{"compound": "cubic Li2S", "system": "15 GPa", "method": "PBEsol", "computed smallest direct gap [eV]": 4.979}
{"compound": "ordered In0.25Al0.75P", "space_group": "P-43m, No. 215", "method": "HSE06@PBE", "computed smallest direct gap [eV]": 2.404}
{"compound": "CsCl", "space_group": "F-43m", "method": "PBE+D3", "computed smallest direct gap [eV]": 4.470, "measured": "CsCl (Pm-3m): band gap 8.2 eV"}
{"compound": "GaInN2", "space_group": "R-3m", "method": "r2SCAN", "computed smallest direct gap [eV]": 1.158, "measured": "In0.5Ga0.5N (alloy, wurtzite, P63mc): band gap 1.75 eV (film, 295 K, optical absorption)"}